Simulation summary

[r2SCAN] YNi2Ir3 [P6/mmm, #191]: volume per atom = 16 Å³/atom
[r²SCAN+rVV10] CaAg2HgCl6 [R-3, #148]: volume per atom = 25 Å³/atom
[r2SCAN] NaHgSb [F-43m, #216]: volume per atom = 28 Å³/atom
[r2SCAN] TiMoGeB2 [P3m1, #156]: volume per atom = 12 Å³/atom
[r2SCAN] Li2CaC [Fm-3m, #225]: volume per atom = 12 Å³/atom
[r2SCAN] AgCrGeS4 [P2/m, #10]: volume per atom = 19 Å³/atom
[r²SCAN+rVV10] Cd(OH)2 [P-3m1]: volume per atom = 10 Å³/atom [measured: Cd(OH)2 (Cm): volume 9.85 Å³/atom (diffraction)]
[r2SCAN] Ba8CaTe3O18 [C2/c]: volume per atom = 16 Å³/atom
[r2SCAN] MgPdPt [Cmmm, #65]: volume per atom = 15 Å³/atom
[r2SCAN] HfTcSb [I4/mmm, #139]: volume per atom = 20 Å³/atom
[r2SCAN] InAlO3 [R3c, #161]: volume per atom = 10 Å³/atom
[r2SCAN] BaTi2P2O [P4/mmm, #123]: volume per atom = 19 Å³/atom
[r2SCAN] K2BeSi4O10 [P2_1/c, #14]: volume per atom = 14 Å³/atom
[r²SCAN+rVV10] Sr2MgH6 [P-3m1, #164]: volume per atom = 12 Å³/atom
[vdW-DF-cx] Hg3Ga2Te5Cl2 [Amm2]: volume per atom = 32 Å³/atom
[r²SCAN+rVV10] Li2CdSiO4 [I-4]: volume per atom = 11 Å³/atom [measured: Li2CdSiO4 (Pnma): volume 11.11 Å³/atom (diffraction)]
[r2SCAN] Zr2Rh [I4/mcm, #140]: volume per atom = 20 Å³/atom
[r2SCAN] TlAcSe2 [R-3m, #166]: volume per atom = 35 Å³/atom
[r2SCAN] Sc2ZrSi2 [P4/mbm, #127]: volume per atom = 19 Å³/atom
[r2SCAN] Na5Mg7Ag2Sb7 [Pm, #6]: volume per atom = 26 Å³/atom
[r²SCAN+rVV10] In2TaSe2 [R3m, #160]: volume per atom = 24 Å³/atom
[r²SCAN+rVV10] SrBiO2Cl [P4/mmm, #123]: volume per atom = 20 Å³/atom
[r2SCAN] Ac2AgGa7 [P-4m2]: volume per atom = 22 Å³/atom
[r²SCAN+D4] Si2OI2 [C2/m, #12]: volume per atom = 30 Å³/atom
[r²SCAN+rVV10] K3Nb2AsSe11 [Cc, #9]: volume per atom = 28 Å³/atom [measured: volume 27.76 Å³/atom (diffraction)]
[HSE06+D3] CuSe2Br [P2_1/c, #14]: volume per atom = 23 Å³/atom
[r2SCAN] PbCuAsO4 [P-1, #2]: volume per atom = 15 Å³/atom
[r2SCAN] Y3Pd20Si6 [Fm-3m, #225]: volume per atom = 16 Å³/atom
[r²SCAN+rVV10] L12 lanthanum tristannide [Pm-3m, #221]: volume per atom = 27 Å³/atom [measured: volume 27.34 Å³/atom (diffraction)]
[rev-vdW-DF2] AuTe2Cl [Cmcm, #63]: volume per atom = 27 Å³/atom [measured: volume 26.16 Å³/atom (diffraction)]
[rev-vdW-DF2] KInI2 [P4/mmm]: volume per atom = 37 Å³/atom
[r2SCAN] ordered Ta0.5Nb0.5C [R3m, #160]: volume per atom = 11 Å³/atom